Simulation summary

PBEsol predicts that a sheet of CuBrCl has a largest local spin magnetic moment μ_spin of 0.373 μ_B.

LDA+U predicts that GeMnO3 in R-3 has a largest local spin magnetic moment μ_spin of 3.019 μ_B. When GeMnO3 (orthopyroxene (enstatite type), Pbca) is measured, the ordered moment is 4.27 μB (for Mn, 1.1 K, second Mn sublattice, neutron diffraction).

r²SCAN predicts that CrO8RuSr4 in Cmmm, orthorhombic has a largest local spin magnetic moment μ_spin of 2.650 μ_B.

PBEsol predicts that AlCoPtRu2 in I4mm, tetragonal (remark: doubtful) has a largest local spin magnetic moment μ_spin of 1.472 μ_B.

PBE+U gives Fe11O16Zn in P-4m2, tetragonal a largest local spin magnetic moment μ_spin of 4.320 μ_B.

PBE+U gives Mn3O14Sb3Y2 in C2/m, monoclinic a largest local spin magnetic moment μ_spin of 4.660 μ_B.

rev-vdW-DF2 gives MnNiP2S6 in C2, monoclinic (biaxially strained by -1.2% in the (001) plane) a largest local spin magnetic moment μ_spin of 4.034 μ_B, an energy relative to the unstrained structure of 2.877 meV atom⁻¹ and an avg. in-plane stress (+ = tension) of -1.936 GPa.

PBEsol predicts that IrMn in P4/mmm (-3% uniaxial strain along [110]) (remark: doubtful) has a largest local spin magnetic moment μ_spin of 1.026 μ_B.

HSE06 gives HfO8TiV2 in Cmm2, orthorhombic a largest local spin magnetic moment μ_spin of 1.026 μ_B.

HSEsol gives CrKLaO4 in Cmmm, orthorhombic (ferromagnetic) a largest local spin magnetic moment μ_spin of 2.733 μ_B.

PBE gives GaGe3Ni2 in C222_1, orthorhombic a largest local spin magnetic moment μ_spin of 0.000 μ_B.

PBE+U gives Ca2CoO3F in Cmme a largest local spin magnetic moment μ_spin of 2.920 μ_B.

LDA predicts that AgGdS2 in R3m, rhombohedral has a largest local spin magnetic moment μ_spin of 6.893 μ_B.

PBE gives rhombohedral Cr2Se3 (biaxially strained by +2.4% in the (0001) plane) a largest local spin magnetic moment μ_spin of 2.870 μ_B, an energy relative to the unstrained structure of 7.504 meV atom⁻¹ and an avg. in-plane stress (+ = tension) of 2.613 GPa. Measurements on unstrained Cr2Se3 (R-3) find an ordered moment of 2.6 μB (for Cr, 6.5 K, quoted from the magnetic structure study of Adachi et al.).

r²SCAN gives Na2O8SeV3 in R-3m, rhombohedral a largest local spin magnetic moment μ_spin of 1.710 μ_B.

RPBE predicts that Ni2SiO4 in Fd-3m (spins ferromagnetic) has a largest local spin magnetic moment μ_spin of 1.618 μ_B. In the lab, Ni2SiO4 (Pnma) shows an ordered moment of 2.08 μB (for Ni, the larger of two sites' moments, at 2 K, by neutron diffraction, on a powder).